First-principles data

SiO2 (silica) in I41/amd by PET-MAD-S 1.6 (machine-learned potential) -> compression modulus 239 GPa [experiment: SiO2 (rutile type, P42/mnm): bulk modulus 313 GPa (single crystal, single-crystal XRD compression)]
LaBiFe2O6 in R3 by r²SCAN -> formation enthalpy -2.06 eV per atom